First-principles data

Ti5Hg3B4CN (P3m1) was studied in DFT-PBEsol, where its average volume per atom equals 12.2 Å³ per atom.
Within r²SCAN+D4, V2W2MoO14 (P1) is found to have an average volume per atom of 13.7 Å³ per atom.
Within DFT-PBEsol, Nb2CaO4 (Cmm2) is found to have an average volume per atom of 12.4 Å³ per atom. Experimentally, Nb2CaO4 (Pbcm) has a volume of 12.55 Å³/atom (diffraction).
InGaAs2 (Pna21) was studied in DFT-r2SCAN, where its average volume per atom equals 25.4 Å³ per atom.
Within DFT-HSE06, LuAsO3 (Pnma) is found to have an average volume per atom of 13.3 Å³ per atom.
Within DFT-r2SCAN, Al2Zn2Se5 (Cmc21) is found to have an average volume per atom of 24.4 Å³ per atom.
Within DFT-HSE06, ReBi4NaO10 (P-1) is found to have an average volume per atom of 14.3 Å³ per atom.
ordered MnTe0.0625S0.9375 (I-43m) was studied in DFT-HSE06, where its average volume per atom equals 22.7 Å³ per atom.
Within r²SCAN+rVV10, LaY3Se4 (P63/mmc) is found to have an average volume per atom of 24.8 Å³ per atom.
Within DFT-r2SCAN, Mg4Ca5N6 (C2/m) is found to have an average volume per atom of 14.3 Å³ per atom.
Within DFT-r2SCAN, cubic perovskite cesium magnesium fluoride is found to have an average volume per atom of 14.8 Å³ per atom.
Within r²SCAN+U, ordered Cs0.5Li0.5Ni6TaO9 (C2/m) is found to have an average volume per atom of 11.6 Å³ per atom.
lanthanum sulfide iodide (LaSI) (Pbca) was studied in DFT-r2SCAN, where its average volume per atom equals 32.5 Å³ per atom.
Within r²SCAN+U, NiIn3V4O16 (P-1) is found to have an average volume per atom of 12.9 Å³ per atom.
Hf3N2 (Immm) was studied in DFT-r2SCAN, where its average volume per atom equals 13.9 Å³ per atom.
Mo3B (Cmcm) was studied in DFT-r2SCAN, where its average volume per atom equals 13.1 Å³ per atom.
LiNb8B3O8 (P-3m1) was studied in DFT-r2SCAN, where its average volume per atom equals 12.9 Å³ per atom.
MoCrAs22Te12Se24 (P1) was studied in r²SCAN+rVV10, where its average volume per atom equals 25.8 Å³ per atom.
Ti4Hf2InBiO16 (P2/c) was studied in r²SCAN+rVV10, where its average volume per atom equals 11.1 Å³ per atom.
AgPtMn2 (P4/mmm) was studied in DFT-r2SCAN, where its average volume per atom equals 15.5 Å³ per atom.
BiEuSr2O6 (P21/c) was studied in DFT-r2SCAN, where its average volume per atom equals 15.2 Å³ per atom.
Within DFT-r2SCAN, ZnLa7Ca16Sb8O48 (P1) is found to have an average volume per atom of 13.9 Å³ per atom.
Ta2ThLa2N6 (I4/mmm) was studied in DFT-r2SCAN, where its average volume per atom equals 15.0 Å³ per atom.
CsMg2Cu3P2 (R-3m) was studied in DFT-PBEsol, where its average volume per atom equals 21.3 Å³ per atom.
HfBr3 (P63/mcm) was studied in r²SCAN+rVV10, where its average volume per atom equals 29.9 Å³ per atom.
Sn3Mn4 (Pnma) was studied in DFT-r2SCAN, where its average volume per atom equals 19.5 Å³ per atom.
Within r²SCAN+rVV10, PdNiTe (P4/nmm) is found to have an average volume per atom of 16.6 Å³ per atom.
Within r²SCANh, AuAg7P8N16 (P-4) is found to have an average volume per atom of 11.0 Å³ per atom.
Within r²SCAN+rVV10, AuLaSe (P63/mmc) is found to have an average volume per atom of 24.5 Å³ per atom.
Within DFT-r2SCAN, SmCeN2 (R-3m) is found to have an average volume per atom of 16.2 Å³ per atom.
Within DFT-r2SCAN, Mo2WC2O2 (R-3m) is found to have an average volume per atom of 11.0 Å³ per atom.
Within r²SCAN+rVV10, Tl2Zn5Te6 (Pm) is found to have an average volume per atom of 29.4 Å³ per atom.